First-principles data

Calculations on Ga1 Hf1 Zn1 (space group P6$_{3}$/mmc) (using the TiZnGa cell parameters) with HSE06 hybrid DFT yield a D(E) averaged from about 0.2 eV below to about 0.2 eV above E$_{F}$ of 0.250 states/eV per atom.
Calculations on Ag2 Al1 Nb3 Ru6 (space group Immm) with MACE-MPA-0 (machine-learned potential) yield a lowest optical phonon frequency at Γ (imaginary shown as negative) of 78.81 cm-1.
With MGGAC, we obtain for Ag1 In4 Ta5 (space group P4/mmm) a D(E) averaged from about 0.2 eV below to about 0.2 eV above E$_{F}$ of 0.542 states/eV per atom.
Calculations on C2 Cr1 N2 Ni5 (space group Cm) (at p = 1.5 GPa) with DFT (PBEsol) yield a D(E) averaged from about 0.2 eV below to about 0.2 eV above E$_{F}$ of 0.562 states/eV per atom.
With HSE06 hybrid DFT, we obtain for BaPb4Te5 (space group Immm) a D$_{calc}$ of 7.318 g/cm^3, an average nearest-neighbor distance of 3.251 Å, a unit cell dimension a of 4.674 Å, a b of 6.631 Å, a lattice parameter c of 23.49 Å and an avg. NN distance at the Te site (6 neighbors) of 3.316 Å.
With DFT (PBEsol), we obtain for Hf3 O1 (space group P$\bar{3}$1c) a volume per atom of 16.6 Å3/atom.
Calculations on Al1 Ga1 Te3 (space group Cmc2$_{1}$) with HSE06+D3(BJ) yield a photon energy at which the absorption coefficient reaches 10 μm⁻¹ of 2.488 eV, a reflectance at 589 nm of 32.05 %, a RI at 589 nm of 3.591, an extinction coefficient at 589 nm of 0.244, a RI at 193 nm of 1.692 and an extinction coefficient at 193 nm of 2.789.
With DFT-LDA, we obtain for C2 Ge1 Si3 (space group Cmc2$_{1}$) a volume per atom of 13.0 Å3/atom.
With r2SCAN meta-GGA, we obtain for B2Al4As5P (space group P3m1) an elastic tensor component C$_{13}$ of 39.60 GPa, an elastic tensor component C$_{33}$ of 225.9 GPa, an elastic tensor component C$_{44}$ of 43.48 GPa, a Poisson's ratio (Voigt–Reuss–Hill average) of 0.245, a Vickers hardness H$_{V}$ from an empirical formula of 8.169 GPa and a polycrystalline P-wave velocity of 6.486 km s⁻¹.
Calculations on K2 Ni1 O4 Pb1 (space group P2/m) with r2SCAN meta-GGA yield an average electron effective mass of 0.45 m_0.
With r2SCAN meta-GGA, we obtain for Co1 Cu3 (space group Cmmm) (using the CoPt$_{3}$ cell parameters) a magnetic moment per atom of 0.50 μB/atom.
Calculations on PtInSi (space group P4/nmm) (+1.5% uniaxial strain along [110], other dimensions held) with MACE-MPA-0 (machine-learned potential) yield a strain energy of 1.897 meV/atom and a uniaxial stress (tension positive) of 2.103 GPa.
Calculations on GaBiV2O8 (space group P-1) with PET-OMAD-S (machine-learned potential) yield a lowest optical phonon frequency at Γ (imaginary shown as negative) of 57.86 cm-1.
With r²SCAN+rVV10, we obtain for Ta2WVSe8 (space group P3m1, trigonal) (using the Ta2WVS8 cell parameters) (remark: doubtful: the cells may be in different spin or electronic states, so their differences needn't come from the stated change) a magnetic moment per atom of 0.18 μB/atom.
With HISS, we obtain for D019 V$_{3}$Sn (space group P6$_{3}$/mmc) a volume per atom of 15.1 Å3/atom. Experiment gives V3Sn (P63/mmc) a volume of 15.99 Å³/atom (diffraction).
Calculations on Al1 Ni4 Ti5 (space group P4/mmm) with r²SCAN-L yield a D(E) averaged from about 0.2 eV below to about 0.2 eV above E$_{F}$ of 1.188 states/eV per atom.
With r2SCAN meta-GGA, we obtain for Pb4 Pd1 Pt1 Sr2 (space group Amm2) a ΔH$_{f}$ of -0.63 eV/atom.
With PET-OMat-S (machine-learned potential), we obtain for C1 Mo1 Sc1 (space group P3m1) a ΔH$_{f}$ of -0.26 eV/atom.
With HSE06 hybrid DFT, we obtain for cadmium aluminum oxide (space group Imma) a ΔH$_{f}$ of -2.35 eV/atom. Experimentally, CdAl2O4 (cubic) has a formation enthalpy of -1916.9 kJ/mol (298 K).
Calculations on SbB3N4 (space group Cm) with HSE06 hybrid DFT yield a calculated band gap of 0.56 eV.
Calculations on Hf2 Ir1 Mn3 Ti2 (space group Pmmm) (biaxially strained by +1.6% in the (100) plane) with DFT (PBEsol) yield a volume per atom of 14.8 Å3/atom.
Calculations on C$_{2}$H$_{8}$CdI$_{2}$N$_{4}$Se$_{2}$ (space group P2$_{1}$/c) with SevenNet-l3i5+D3(BJ) (machine-learned potential) yield a bulk modulus B of 10 GPa.
With r²SCAN+D3(BJ)-ATM, we obtain for C1 F1 N1 (space group Pmmn) a ΔH$_{f}$ of -0.11 eV/atom.
Calculations on B4 Cr1 Ta1 Ti4 (space group P3m1) with GAM yield a calculated band gap of 0.00 eV.
Calculations on C4 Ta1 Ti1 W2 (space group C2/m) with DFT (PBEsol) yield a ΔH$_{f}$ of -0.40 eV/atom.
Calculations on Mn2Co3NiAu2N (space group Fmm2) (-0.75% biaxial strain in the (001) plane) with r2SCAN meta-GGA yield a D(E) averaged from about 0.2 eV below to about 0.2 eV above E$_{F}$ of 0.575 states/eV per atom, a degree of spin polarisation around E$_{F}$ of -27.29 %, a largest on-site spin moment of 3.353 μB, a strain energy of 0.957 meV/atom and an average in-plane stress (σ$_{xx}$ + σ$_{yy}$)/2 (tensile > 0) of -1.816 GPa.
With PET-OMat-S (machine-learned potential), we obtain for Co3 Cu3 Fe2 (space group P$\bar{4}$m2) a ΔH$_{f}$ of 0.10 eV/atom.
With r2SCAN meta-GGA, we obtain for Cu3 Ga2 (space group P$\bar{3}$m1) a volume per atom of 14.0 Å3/atom.
Calculations on TiCoCu (space group I4mm) with r2SCAN meta-GGA yield a volume per atom of 12.7 Å3/atom.
With HSEsol, we obtain for Ir3Pd (space group Pmmn) a calculated band gap of 0.00 eV.
Calculations on Cu4 Pd1 Sr1 (space group P$\bar{6}$m2) (biaxially strained by -0.75% in the (0001) plane) with BLYP (remark: doubtful: the k-mesh, or the interpolation on it, may be too coarse) yield a D(E) averaged from about 0.2 eV below to about 0.2 eV above E$_{F}$ of 0.274 states/eV per atom.
Calculations on Cr1 Mn6 Ti5 (space group Immm) (+3% [010] uniaxial strain) with revTPSS yield a D(E) averaged from about 0.4 eV below to about 0.4 eV above E$_{F}$ of 0.999 states/eV per atom.